PBEsol+SOC gives manganese perrhenate (space group P-3m1) (remark: not the ground state) a maximum local spin moment of 4.350 μB and a magnitude of the largest atomic orbital magnetic moment of 0.017 μB.
PBEsol gives the potassium lanthanum ruthenium oxide KLaRu2O6 (space group P4/mmm) (remark: doubtful) a maximum local spin moment of 0.188 μB.
PBEsol gives the cesium silver ruthenium chloride CsAgRuCl6 (space group P312) a maximum local spin moment of 1.200 μB.
WC gives the magnesium vanadium oxide MgVO3 (space group Cmcm) a maximum local spin moment of 0.967 μB.
MGGAC predicts that CsCrTe2 (space group R3m) (at 0.5 GPa) has a maximum local spin moment of 3.292 μB.
PBE+U gives the lithium titanium vanadium oxide Li4TiV3O8 (space group P-1) a maximum local spin moment of 2.440 μB.
HSE12s predicts that Mn2HfTeO8 (space group Cmmm) has a maximum local spin moment of 3.585 μB.
r²SCAN+rVV10 gives the lutetium scandium iridium oxide Lu4Sc2IrO12 (space group P1) a maximum local spin moment of 1.365 μB.
TASK gives PrSCl (space group P4/nmm) a maximum local spin moment of 1.877 μB.
r2SCAN gives the Eu-Au-Bi compound EuAuBi (space group P63/mmc) (cell parameters taken from EuCuBi) a maximum local spin moment of 6.550 μB.
rev-vdW-DF2 gives Mn2NiO8 (space group P-3) (spins 120° spiral) a maximum local spin moment of 1.094 μB and a ΔE with respect to the FM-start solution of -4.234 meV per Ni atom.
PBEsol predicts that the potassium barium iridium oxide K2BaIrO4 (space group I-4m2) (under biaxial strain of +2% in the (001) plane, other dimensions fixed) has a maximum local spin moment of 1.117 μB and an avg. in-plane stress (+ = tension) of 3.582 GPa.
WC predicts that the cesium scandium manganese iodide CsScMnI6 (space group P312) ((0001)-plane biaxial strain: +1.5%) has a maximum local spin moment of 4.401 μB.
r2SCAN predicts that the barium cobalt chromium oxide Ba2CoCrO5 (space group Ima2) has a maximum local spin moment of 2.520 μB.
LDA predicts that NiMnSb2O8 (space group Cmmm) has a maximum local spin moment of 2.599 μB.
PBEsol+U predicts that alpha-manganese sulphate ((001)-plane biaxial strain: -2.4%) has a maximum local spin moment of 4.698 μB. Experiment gives unstrained MnSO4 (orthorhombic, Cmcm) an ordered moment of 4.8 μB (for Mn, 4.2 K).
PBEsol gives the indium sodium titanium oxide In3Na2TiO6 (space group C2/m) (remark: doubtful: the result may have an error that comes from the set-up or the analysis) a maximum local spin moment of 0.527 μB.
HSE06 gives Rb2MoOCl5 (space group I4mm) ((110)-plane biaxial strain: +2%) a maximum local spin moment of 0.388 μB.
HSE06 predicts that RbAmO2F2 (space group R-3m) ((11-20)-plane biaxial strain: +0.75%) has a maximum local spin moment of 3.517 μB.
TASK predicts that Sr2MnWO6 (space group P21/c) (+2.4% biaxial strain in the (100) plane) (remark: not the ground state) has a maximum local spin moment of 4.529 μB. In the lab, unstrained Sr2MnWO6 (P21/c) shows an ordered moment of 4.54 μB (for Mn, 2.4 K, neutron powder diffraction).
HSE06 predicts that CdI2-type ferrous bromide (UUD spin structure) has a maximum local spin moment of 3.684 μB. Measurements on FeBr2 (P-3m1) find an ordered moment of 4.2 μB (for Fe, 4.2 K).
LDA+U predicts that the copper cobalt rhodium fluoride CuCoRhF6 (space group P312) (UUD spin structure) has a maximum local spin moment of 2.600 μB and a relative energy vs. the run started with all spins parallel of -0.655 meV per Co atom.
HLE16 predicts that C12H20CoN2O12 (space group C2/m) (at p = 1.5 GPa) has a maximum local spin moment of 2.690 μB.
HSE06 gives cobalt dinitride (space group P21/c) (cell parameters taken from IrN2) a maximum local spin moment of 2.071 μB.
PBEsol predicts that RuF2Cl2 (space group Cmmm) (remark: not the ground state) has a maximum local spin moment of 1.526 μB.
HSE06 gives the Ir-Mn compound IrMn (space group P4/mmm) (+3.6% [110]/[001] shear strain) (remark: doubtful: the result may have an error that comes from the set-up or the analysis) a maximum local spin moment of 4.205 μB.
MVS gives NaMnAsO4 (space group I-4) a maximum local spin moment of 4.466 μB.
HSE06 predicts that chromous chloride (space group P21) has a maximum local spin moment of 3.599 μB. As measured, CrCl2 (Pnnm) has an ordered moment of 3.68 μB (for Cr, 4.2 K).
CAM-B3LYP gives the magnesium molybdenum indium oxide Mg2MoInO6 (space group R3) ((0001)-plane biaxial strain: +2%) a maximum local spin moment of 0.891 μB.
PBEsol predicts that La2Mn2O5 (space group Pbam) has a maximum local spin moment of 3.218 μB.
HSE06 gives the silver cobalt rhodium fluoride AgCoRhF6 (space group P312) a maximum local spin moment of 2.639 μB and a median of the energy distribution of optical transitions of 9.689 eV.
HSE06+D3(BJ) gives the lithium cobalt chloride LiCoCl3 (space group Cmc21) a maximum local spin moment of 2.645 μB.